DFT results

Compound & Space group & Case & observed & Functional & Remark & Result \\
\hline
Ti3RuZnCd & I4/mmm & - & - & MACE-MPA-0 (machine-learned potential) & - & transverse sound velocity v$_t$ of the polycrystalline aggregate 2.239 km s⁻¹; Debye temperature from elastic wave velocities 296.0 K \\
VS$_2$ (vanadium(IV) sulfide) & R$\bar{3}$m & -0.8% isotropic strain within the (0001) plane & - & r2SCAN+D3(BJ) & - & ε$_{zz}$ (z normal to the (0001) plane) 1.152 % \\
zircon-type ScVO4 & I41/amd & at 2 GPa & ScVO4 (I41/amd) at ambient pressure: highest zone-centre phonon 914.2 cm⁻¹ (powder, Raman) & DFT-PBEsol & without LO-TO splitting & top zone-centre optical mode 934 cm⁻¹ \\
NbO$_4$W & Imm2 & - & - & WC & doubtful: it includes the strain energy of another functional's geometry & heat of formation -2.14 eV atom⁻¹ \\
AuBr$_2$Rb$_3$ & I4/mmm & - & - & hybrid DFT (HSE06) & - & calculated direct band gap 3.488 eV \\
Si$_2$N$_2$O (disilicon dinitride oxide) & Cmc2$_1$ & -3% isotropic strain within the (010) plane & - & DFT (r2SCAN) & - & maximum distance from Si to its first-shell neighbors 1.718 angstrom; ε$_{zz}$ (z normal to the (010) plane) 1.223 % \\
Ag$_2$Pd$_2$Zn & I4/mmm & - & - & DFT (r2SCAN) & - & atomic volume 15.4 Å³ per atom \\
BaSrZnGe & Amm2 & on the lattice of BaSrSnGe & - & r2SCAN+D3(BJ)-ATM+SOC & - & average DOS within approximately ±0.2 eV of the Fermi level 0.685 states/eV per atom; Fermi velocity averaged over the Fermi surface 2.198 10⁵ m/s \\
GePt$_4$Si$_3$ & Pm & uniaxial strain ε = -1% along [001] & - & DFT-PBEsol & - & average DOS within approximately ±0.2 eV of the Fermi level 0.230 states/eV per atom; strain energy 0.856 meV/atom; longitudinal stress in uniaxial tension (+) or compression (−) -1.795 GPa \\
H8PNF2 & F-43m & - & - & DFT (r2SCAN) & - & electron effective mass 0.78 m0 \\
RbKAuAs & Amm2 & - & - & DFT (r2SCAN) & without LO-TO splitting & top zone-centre optical mode 208 cm⁻¹ \\
BaPtIn5 & P4/mmm & - & - & hybrid DFT (HSE06) & - & second-order elastic constant C$_{44}$ 29.95 GPa; Poisson's ratio (Voigt–Reuss–Hill average) 0.233; longitudinal acoustic velocity (polycrystalline average) 3.437 km s⁻¹; transverse sound velocity v$_t$ of the polycrystalline aggregate 2.029 km s⁻¹; Debye temperature from elastic wave velocities 225.1 K \\
AuSiAs & R3m & +3% uniaxial strain along [11-20] & - & DFT (r2SCAN) & without LO-TO splitting & top zone-centre optical mode 479 cm⁻¹ \\
NSn$_2$Zn & P6$_3$/mmc & fixed Ti$_2$ZnN cell & - & DFT-PBEsol & without LO-TO splitting & top zone-centre optical mode 387 cm⁻¹ \\
Ni4AgAl5 & P4/mmm & - & - & PET-OMat-S (machine-learned potential) & - & second-order elastic constant C$_{44}$ 82.24 GPa; Poisson's ratio (Voigt–Reuss–Hill average) 0.319; longitudinal acoustic velocity (polycrystalline average) 5.930 km s⁻¹; transverse sound velocity v$_t$ of the polycrystalline aggregate 3.058 km s⁻¹; Debye temperature from elastic wave velocities 434.6 K \\
Ti2NbSn & Ama2 & - & - & DFT-PBEsol & - & heat of formation -0.31 eV atom⁻¹ \\